compound  symmetry  system  experiment  theory  remark  result
LiCd  Fd-3m  Mn substituting for Li, 1 in 16  -  MACE-MPA-0 (machine-learned potential)  -  substitution energy 1.31 eV
Zn3PbSn2As6  P-4m2  -  -  PBEsol  -  density of states within about 0.4 eV of the Fermi level 0.078 states/eV per atom
Sc3In2GaN6  C2/m  -  -  HSE06  -  computed smallest direct gap 3.446 eV
MnCoSn2O6  R3  -  -  PBE  not the ground state  net moment 0.80 μB per atom
Fe3CoPtNi  P3m1  (11-20) surface, 4.0 Å film  -  LDA  -  mean distance to the nearest neighbour 2.357 Å; distance between the film's outermost nuclei 2.307 Å; shortest distance between two atoms 2.310 Å
TaMo3Se8  Cm  nanosheet, 2-layer  -  r2SCAN+SOC  -  density of states within about 0.2 eV of the Fermi level 0.322 states/eV per atom
Ni6In2BiSb  Pmm2  -  -  r²SCAN  doubtful: it includes the strain energy of another functional's geometry  energy of formation -0.02 eV per atom
C54 TiSi2(010) surface  -  t_film = 8.3 Å  -  PBE  -  density of states within about 0.2 eV of the Fermi level 0.541 states/eV per atom
Mg3Cu2As2Te  P4/mmm  Cu_i⁰ defect, 32-atom supercell  -  PBE  -  density of states within about 0.4 eV of the Fermi level 0.198 states/eV per atom
CrTiS4  Cmmm  V_Cr⁰ defect, 24-atom supercell  -  PBE  -  mean outward shift of the defect site's first shell of neighbours 0.104 Å; largest shift of a host atom 0.184 Å
delafossite PdCoO2(11-20) surface  -  t_film = 7.0 Å  PdCoO2 (R-3m): work function 7.8 eV (single crystal, (0001) face, scanning tunnelling microscopy)  r²SCAN  -  work function 4.53 eV
CuP2  P21/c  Ag_Cu defect, 1/8 substitution  -  LAK  doubtful: it includes the strain energy of another functional's geometry  substitution energy 0.69 eV
ordered Mg0.8Zn0.2O  R-3m  V_Mg⁰ defect (site 2 of 2), 40-atom supercell  -  PBE  -  largest spin moment on one atom 0.243 μB
Th2N2Se  I4/mmm  V_N⁰ defect, 25-atom cell, chemical potentials of the pure elements  -  PBEsol  -  defect formation energy 4.03 eV
scheelite-type NaO4I  I41/a  (001) surface, 8.8 Å film  -  PBE0@PBE  -  computed smallest direct gap 5.202 eV
α-GeSe  Pnma  nanosheet, 1 ML  GeSe (orthorhombic layered, Pnma): ionisation energy 5.48 eV (XPS)  PBE  -  ionization potential 4.46 eV
ScYAlN3  Cc  -  -  PBE  -  mean electron mass 0.90 electron masses
In2SbGa6Al3P12  C2  -  -  PBEsol  -  energy of formation -0.29 eV per atom
Cd2ZnSe3(100) surface  I-4m2  t_film = 4.3 Å  bulk Cd2ZnSe3 (alloy, P63mc): band gap 1.99 eV (295 K, photoluminescence)  HSE06@PBE  -  computed smallest direct gap 2.760 eV
Ga5AlAs5Sb  P3m1  Ge_As defect (site 1 of 5), with 5% germanium  -  PBEsol  -  computed gap between filled and empty levels 0.000 eV
HfVSi4  Amm2  (010) surface, 3.6 Å film  -  WC  -  work function 4.56 eV
Sr2LaRuO6  R-3  -  -  PBEsol  not the ground state  largest spin moment on one atom 1.507 μB
Li3Ga2(0001) surface  R-3m  t_film = 18.4 Å  -  PBEsol  -  work function 4.33 eV
wurtzite ZnS(10-10) surface  -  t_film = 6.7 Å  bulk ZnS (2H, P63mc): band gap 3.91 eV (2 K, gap at Gamma)  HSE06@PBE  -  computed band gap 3.47 eV